Computed values

According to SevenNet-l3i5 (machine-learned potential), L12 Ir3V (uniaxially strained by +1.5% along [001]) (remark: without LO-TO splitting) has a highest zone-center phonon of 170 cm⁻¹.
At the DFT (PBEsol) level, Al4CdAs4S [No. 160] ((10-10) biaxial strain, ε = +1%) (remark: without LO-TO splitting) shows a highest zone-center phonon of 438 cm⁻¹.
At the hybrid DFT (HSE06) level, stannite InZn2CuS4 (uniaxially strained by +2.4% along [110]) (remark: without LO-TO splitting) shows a highest zone-center phonon of 332 cm⁻¹.
At the PET-MAD-S 1.6 (machine-learned potential) level, NbBiO4 [No. 88] (remark: without LO-TO splitting) shows a highest zone-center phonon of 758 cm⁻¹. Measurements on NbBiO4 (Pnna) find a highest zone-centre phonon of 894 cm⁻¹ (powder, Raman scattering at room temperature).
At the hybrid DFT (HSE06) level, ZnRh5 [No. 123] ((001) biaxial strain, ε = +1.6%) (remark: without LO-TO splitting) shows a highest zone-center phonon of 234 cm⁻¹.
At the SevenNet-l3i5 (machine-learned potential) level, LiAg4H5 [I4/m] (remark: without LO-TO splitting) shows a highest zone-center phonon of 1216 cm⁻¹.
At the DFT (r2SCAN) level, Cu2AgI4 [No. 111] ((001) biaxial strain, ε = +2.4%) (remark: without LO-TO splitting) shows a highest zone-center phonon of 150 cm⁻¹.
At the DFT (PBEsol) level, OsV2 [No. 164] (remark: without LO-TO splitting) shows a highest zone-center phonon of 304 cm⁻¹.
At the hybrid DFT (HSE06) level, Al4P3As [Pmm2] (remark: without LO-TO splitting) shows a highest zone-center phonon of 444 cm⁻¹.
At the DFT (r2SCAN) level, ZnHgO2 [R-3m] (remark: without LO-TO splitting) shows a highest zone-center phonon of 659 cm⁻¹.
According to PET-OMAD-S (machine-learned potential), In5As4Sb [Imm2] (remark: without LO-TO splitting) has a highest zone-center phonon of 217 cm⁻¹.
At the SG4 level, Al3NAs2 [No. 156] (remark: without LO-TO splitting) shows a highest zone-center phonon of 691 cm⁻¹.
At the PET-MAD-S 1.6 (machine-learned potential) level, HgPb3Se2Te2 [No. 160] (remark: without LO-TO splitting) shows a highest zone-center phonon of 137 cm⁻¹.
At the DFT (r2SCAN) level, defect chalcopyrite In2CdTe4 [No. 82] (remark: without LO-TO splitting) shows a highest zone-center phonon of 172 cm⁻¹. In the lab, In2CdTe4 (I-42m) shows a highest zone-centre phonon of 169 cm⁻¹ (infrared reflectivity).
At the hybrid DFT (HSE06) level, RuB [No. 194] (remark: without LO-TO splitting) shows a highest zone-center phonon of 573 cm⁻¹.
At the MACE-MPA-0 (machine-learned potential) level, Sn2Ag2CaBa [No. 44] (-2.25% (100) biaxial strain, out-of-plane dimension fixed) (remark: without LO-TO splitting) shows a highest zone-center phonon of 140 cm⁻¹.
According to hybrid DFT (HSE06), Ru2SrGeAs [No. 107] (+3% (001) biaxial strain, out-of-plane dimension fixed) (remark: without LO-TO splitting) has a highest zone-center phonon of 259 cm⁻¹.
According to DFT (PBEsol), Al4Mo [No. 87] (remark: without LO-TO splitting) has a highest zone-center phonon of 376 cm⁻¹.
According to hybrid DFT (HSE06), hcp Ag [P63/mmc] (remark: without LO-TO splitting) has a highest zone-center phonon of 162 cm⁻¹.
At the DFT (r2SCAN) level, In2Sc2S [No. 166] (remark: without LO-TO splitting) shows a highest zone-center phonon of 359 cm⁻¹.
At the DFT (r2SCAN) level, BiTaO5 [No. 15] (same cell size and shape as VBiO5) (remark: without LO-TO splitting) shows a highest zone-center phonon of 939 cm⁻¹.
At the hybrid DFT (HSE06) level, MoZnN2 [No. 194] ((10-10) biaxial strain, ε = +1.5%) (remark: without LO-TO splitting) shows a highest zone-center phonon of 759 cm⁻¹.
At the DFT (PBEsol) level, rock-salt InN [Fm-3m] (+3% uniaxial strain along [110]) (remark: without LO-TO splitting) shows a highest zone-center phonon of 323 cm⁻¹. Measurements on InN (F-43m) find a highest zone-centre phonon of 457 cm⁻¹ (film, Raman scattering).
At the rVV10 level, CuF3 [No. 12] ((001) biaxial strain, ε = -0.8%) (remark: without LO-TO splitting) shows a highest zone-center phonon of 476 cm⁻¹.
At the rigid-ion Morse (force field) level, Zn3Ca2O5 [No. 160] (remark: without LO-TO splitting) shows a highest zone-center phonon of 708 cm⁻¹.
At the PET-OMat-S (machine-learned potential) level, RhPd5 [P4/mmm] (-1% biaxial strain in the (100) plane) (remark: without LO-TO splitting) shows a highest zone-center phonon of 221 cm⁻¹.
At the hybrid DFT (HSE06) level, PdTe [No. 160] (remark: without LO-TO splitting) shows a highest zone-center phonon of 193 cm⁻¹.
At the DFT (r2SCAN) level, Ga2Cu2SSe3 [No. 5] (remark: without LO-TO splitting) shows a highest zone-center phonon of 327 cm⁻¹.
At the PET-OMAD-S (machine-learned potential) level, Al6PAs5 [No. 21] (remark: without LO-TO splitting) shows a highest zone-center phonon of 410 cm⁻¹.
At the DFT (LDA) level, MoPAs [No. 12] (remark: without LO-TO splitting) shows a highest zone-center phonon of 435 cm⁻¹.
According to PET-MAD-S 1.6 (machine-learned potential), YRa2PO6 [No. 225] (remark: without LO-TO splitting) has a highest zone-center phonon of 659 cm⁻¹.
At the MACE-MPA-0 (machine-learned potential) level, SnCdCu2SeTe3 [No. 8] (ε = +3% along [010], all other strain components zero) (remark: without LO-TO splitting) shows a highest zone-center phonon of 180 cm⁻¹.